r2SCANh gives Sr3InN3 (P6_3/m, #176) a magnetization M of 0.00 μB per atom.

r2SCAN predicts that NiB4 (R-3m) has an atomic volume of 7.3 Å³/atom.

HSE06 predicts that Ti3O5 (C2/m, #12) has a theoretical electronic band gap of 0.00 eV. When Ti3O5 (C2/m) is measured, the band gap is 0.3 eV (single crystal, 295 K, onset of optical conductivity from polarized reflectivity).

r2SCAN predicts that TlV3O9 (C2/c) has a B0 of 27 GPa.

r2SCAN gives the (111) surface of Ni20Al3B6 (Fm-3m) (no spin) a surface energy per unit area of 2.39 J/m².

HSE06 predicts that CuAu-ordered Ga2SbAs has a theoretical electronic band gap of 0.66 eV. As measured, GaAs0.5Sb0.5 (alloy, F-43m) has a band gap of 0.81 eV.

r2SCAN predicts that MgMn8Al5S (I4/mmm) has a shear elastic modulus of 59 GPa and an E-modulus of 144 GPa.

r2SCAN gives the (010) surface of ZnBeSe2 (Pmn21) a surface energy per unit area of 0.37 J/m².

r2SCAN+rVV10 predicts that Ce6RuTe2 (P-62m, #189) has a crystal density of 7.93 g/cc, an energy relative to competing phases of 61 meV per atom, a crystal binding energy relative to isolated atoms of 4.99 eV atom⁻¹ and an electronic density of states at the Fermi level N(EF) of 1.35 per eV per atom.

r2SCAN predicts that FeCr7N16 (P-6m2, #187) has a formation energy from the elements of -0.23 eV atom⁻¹.

r2SCAN+rVV10 predicts that Mg4HfTi3N8 (C2/m, #12) has a formation energy from the elements of -1.64 eV atom⁻¹.

r2SCAN predicts that Dy6Ni16Ge7 (Fm-3m) has an atomic volume of 14.3 Å³/atom.

r2SCAN gives Li10Mg3Zn7N10 (Pmn2_1, #31) an atomic volume of 9.8 Å³/atom.

r2SCAN gives a La4O4TeSe(102) slab (P4/mmm, #123) a surface energy per unit area of 0.79 J/m².

r2SCAN+rVV10 gives KBaInP2 (Pbcm) a crystal density of 3.82 g/cc, an energy relative to competing phases of 35 meV per atom and a crystal binding energy relative to isolated atoms of 3.37 eV atom⁻¹.

r2SCAN+rVV10 gives Cs2Sc3O2N2 (P21/m) a formation energy from the elements of -2.29 eV atom⁻¹.

r2SCAN gives a La2Ru3Os(10-11) slab (R-3m, #166) (remark: on (10−11), next to La and Ru) a r2SCAN energy of CH4 fragments coadsorbed on neighboring sites of -0.70 eV.

r2SCAN predicts that a Ta5GaSi3(100) slab (Pnma, #62) has a work function Φ of 4.18 eV.

r2SCAN predicts that the (0001) surface of Au3Ti8N6 (R3m) has a work function Φ of 4.26 eV.

r2SCAN gives the (101) surface of FeSi (Pnma) a surface energy per unit area of 2.12 J/m².

r2SCAN+rVV10 predicts that a ScRu2Sb(110) slab (Fm-3m, #225) has a surface energy per unit area of 2.13 J/m².

PBEsol gives CuSb (P6_3/mmc, #194) an atomic volume of 18.8 Å³/atom.

r2SCAN gives Li5Ni3N3 (P-62m, #189) a crystal density of 3.36 g/cc, a crystal binding energy relative to isolated atoms of 3.70 eV atom⁻¹ and an electronic density of states at the Fermi level N(EF) of 0.303 per eV per atom.

r2SCAN+rVV10 predicts that Bi2CdS4 (Fd-3m) has a formation energy from the elements of -0.51 eV atom⁻¹.